Simulation summary

PET-OMat-S (machine-learned potential) predicts that zirconium cobalt nickel germanide (Zr2CoNi3Ge3) (Amm2) has a ΘD (elastic) of 359.1 K. r2SCAN predicts that a (11-20) slab of cesium potassium gold arsenide (Cs3K2AuAs2) (slab thickness of about 9 Å, indexed in the ordered cell, Au atoms nearest the surface replaced with In) (remark: doubtful: so small a gap may close between the k-points) has a computed band-gap energy of 0.06 eV. LDA predicts that a neutral lanthanum vacancy (V_La) in intermetallic LaYZnAl (F-43m) (periodic cell with 32 atoms) has a DOS within ~0.4 eV of EF of 0.793 states/eV per atom. PBEsol gives Cd substituting for Mg in MgCuIn4 (I4/mcm) (1 in 4) a DOS within ~0.4 eV of EF of 0.308 states/eV per atom. BEEF-vdW gives gallium at the silicon position (Ga_Si) (9-fold site) in lanthanum palladium silicide (LaPd6Si4) (P-6m2) (site fraction 1/12) a DOS within ~0.4 eV of EF of 0.442 states/eV per atom. r2SCAN predicts that intermetallic NbCoNiAl (F-43m) has an average volume per atom of 13.2 Å3/atom. SOGGA predicts that an intermetallic Mg3YCu3(0001) slab (P63/m) (8.7 Å thick film) has an E_vac − EF of 3.66 eV. PBEsol gives Sm2O2S (P-3m1) an average volume per atom of 17.0 Å3/atom. Measurements on it find a volume of 17.64 Å³/atom (diffraction).